Calculated properties

Compound & Symmetry & Case & Functional & Remark & Result & lab value \\
\hline
trigonal Mg₂YAs₂ (101̄1) & P3̄m1, no. 164 & 13.1-Å-thick slab & LDA & doubtful: it includes the strain energy of another functional's geometry & surface energy per unit area 0.75 J/m^2 & - \\
monoclinic TaSn₂SSe₅ & Cm, no. 8 & isolated sheet, 1L & HSE06+D3(BJ) & - & average DOS within approximately ±0.2 eV of the Fermi level 0.148 states/eV per atom & - \\
InGaSe3 & Cmc21 & - & N12 & - & harmonic average of the effective mass of holes over crystal directions 0.646 m_0 & - \\
cubic AgInBi & F4̄3m, no. 216 & V_{Bi}⁰ defect, 24-atom supercell, elemental reference states & HSE06 & doubtful: it includes the strain energy of another functional's geometry & formation energy E_f 0.46 eV & - \\
monoclinic ordered In₀.₂₅Ga₀.₇₅As₀.₇₅Sb₀.₂₅ & Pm, no. 6 & Te_{As} defect (next to 3 Ga and 1 In), substituted fraction x = 1/12 & vdW-DF2 & - & calculated electronic gap between occupied and empty levels 0.000 eV & - \\
trigonal CoAu₂CuSn₄ (112̄0) & P3m1, no. 156 & 10.3-Å-thick slab & r2SCAN & - & calculated band-gap energy 0.00 eV & - \\
monoclinic IrPt₂B₂ & C2/m, no. 12 & - & WC & - & average DOS within approximately ±0.2 eV of the Fermi level 0.308 states/eV per atom & - \\
monoclinic CuSO₄ & P2₁/m, no. 11 & isolated sheet, 1L & rVV10 & not the ground state & ionization potential (IP) 7.39 eV & - \\
monoclinic ordered In₀.₆Ga₀.₄P₀.₈Sb₀.₂ & Cm, no. 8 & - & HSE06 & - & a 21.46 angstrom; lattice parameter b 4.141 angstrom; lattice parameter c 5.865 angstrom; ρ 4.826 g cm⁻³; mean nearest-neighbour (NN) spacing 2.466 angstrom; β (conventional cell) 105.7 degrees & - \\
Ti2ZnN & P63/mmc & Au substituting for Ti, 1 in 16 & HSE06 & doubtful: it includes the strain energy of another functional's geometry & substitutional energy 2.73 eV & - \\
trigonal AgAlS₂ & P3m1, no. 156 & Na_{Ag} defect, substituted fraction x = 1/9 & HSE06 & - & calculated largest energy gap near the Fermi level 2.870 eV; calculated electronic gap between occupied and empty levels 2.870 eV & undoped AgAlS2 (I-42d): band gap = 3.13 eV (single crystal, room-temperature gap) \\
Au4Ag5 & I4/mmm & (100) surface, 8.6 Å film & PBEsol & - & average DOS within approximately ±0.2 eV of the Fermi level 0.311 states/eV per atom & - \\